DFT results

Calculations on BiMgRb (P4/nmm) (under biaxial strain of -0.75% in the (110) plane) with PBEsol yield an average volume per atom of 35 Å3/atom. Calculations on SSe<sub>2</sub>Zn<sub>3</sub> (P3m1) with SCAN yield an average volume per atom of 21 Å3/atom. Calculations on NiSc<sub>2</sub>Tl (P4/mmm) with PBEsol yield a compression modulus of 91 GPa. Calculations on Cu<sub>2</sub>Sn<sub>2</sub>Zr (I4/mmm) with r²SCAN+SOC yield an average volume per atom of 19 Å3/atom. With r2SCAN, we obtain for ordered Mg<sub>0.25</sub>Hg<sub>0.25</sub>Zn<sub>0.5</sub>S (P3m1) an average volume per atom of 22 Å3/atom. Calculations on InScSr (P4/nmm) with PET-OMAD-S (machine-learned potential) yield a formation enthalpy of -0.3 eV atom⁻¹. With PBEsol, we obtain for ordered LuTa<sub>0.5</sub>Nb<sub>0.5</sub>Se<sub>4</sub> (C2) a formation enthalpy of -1.0 eV atom⁻¹. Measurements on unstrained As2MgSi (I-42d) find an optical gap of 1.83 eV (at an unstated temperature). Calculations on chalcopyrite As<sub>2</sub>MgSi (I-42d) (under biaxial strain of -2% in the (110) plane) with HSE06 yield a calculated E<sub>g</sub> (direct) of 1.677 eV. With r2SCAN, we obtain for AlIr<sub>2</sub>SiSr<sub>2</sub> (P4mm) (under biaxial strain of -3% in the (001) plane) a lattice parameter along the a axis of 4.128 Å, a unit-cell parameter c of 8.491 Å, a mass per unit volume of 7.055 g cm⁻³, a mean NN distance of 2.665 Å, a minimum first-shell distance around Ir of 2.358 Å and a distance from Ir to its farthest first-shell neighbor of 2.445 Å. With vdW-DF3-opt2, we obtain for NbMo (Cmmm) a D(E) averaged from about 0.2 eV below to about 0.2 eV above E<sub>F</sub> of 0.614 states/eV per atom, an average v<sub>F</sub> of 7.758 10⁵ m/s, a direction-averaged ω<sub>p</sub> of 8.250 eV and a direction-averaged ρλ of 6.345 10⁻¹⁶ Ω m². Calculations on BiSSe<sub>3</sub>Tl<sub>2</sub>Y (Pm) with r2SCAN yield a mean separation ⟨d⟩ between sulfur and its 6 closest neighbors of 3.063 Å and a mean separation ⟨d⟩ between selenium and its 6 closest neighbors of 3.103 Å. Calculations on In4PBiSb2 (R3m) with PET-MAD-S 1.6 (machine-learned potential) yield a Hill shear modulus of 20.98 GPa, a modulus of elasticity (Hill average) of 54.38 GPa, an elastic stiffness coefficient c<sub>11</sub> of 75.74 GPa, an elastic stiffness coefficient c<sub>12</sub> of 29.65 GPa, an elastic stiffness coefficient c<sub>13</sub> of 26.57 GPa and an elastic stiffness coefficient c<sub>33</sub> of 83.26 GPa. With rVV10, we obtain for Sc2O2IBr (C2/m) a formation enthalpy of -2.9 eV atom⁻¹. With PBEsol, we obtain for Sc<sub>2</sub>SnZn<sub>2</sub> (Cmmm) an average volume per atom of 19 Å3/atom. Experimentally, Lu2O7Si2 (C2/m) has a volume of 12.51 Å³/atom (293 K, diffraction). Calculations on Lu<sub>2</sub>O<sub>7</sub>Si<sub>2</sub> (C2/m) with HISS yield an average volume per atom of 12 Å3/atom. Calculations on Al<sub>3</sub>MoY<sub>2</sub> (R-3m) with PBEsol yield an intrinsic resistivity at 300 K of 60 uOhm cm. With HSE06, we obtain for trigonal BaSi<sub>2</sub> (P-3m1) a minimum optical phonon frequency ω<sub>min</sub> at the Γ point (imaginary modes negative) of 139.9 cm⁻¹. Calculations on CuAl6Ge2 (P-62m) with PBEsol (remark: without LO-TO splitting) yield a maximum zone-center phonon frequency (no LO-TO splitting) of 317 cm⁻¹. Calculations on ordered Ba<sub>0.75</sub>Sr<sub>0.25</sub>CaSn (Pm) with r2SCAN yield a directionally averaged hole effective mass (harmonic mean) of 0.433 m_0, a highest Γ-point phonon frequency of the simulation cell of 176.0 cm⁻¹ and an excess enthalpy over a mechanical mixture of Pnma BaCaSn and Pnma SrCaSn of 2.907 meV/atom. Calculations on Pd<sub>2</sub>Ta<sub>5</sub> (I4/mmm) (under biaxial strain of +2.4% in the (001) plane) with r2SCAN yield a calculated band gap of 0.0 eV. With r2SCAN, we obtain for K<sub>3</sub>Lu<sub>2</sub>Te<sub>6</sub>Y (C2/m) a mean electronic dielectric constant ε<sub>∞</sub> of 5.882 and a n<sub>avg</sub> (long-wavelength limit, mean over directions) of 2.425. Calculations on Ba2AlTaO6 (Fm-3m) with rSCAN yield a formation enthalpy of -3.4 eV atom⁻¹. Calculations on AgHfMg<sub>4</sub> (P4/mmm) with PBEsol yield an average volume per atom of 20 Å3/atom. With PBEsol, we obtain for Sr2Ca2Bi2S (I4/mmm) a minimum optical phonon frequency ω<sub>min</sub> at the Γ point (imaginary modes negative) of 49.06 cm⁻¹.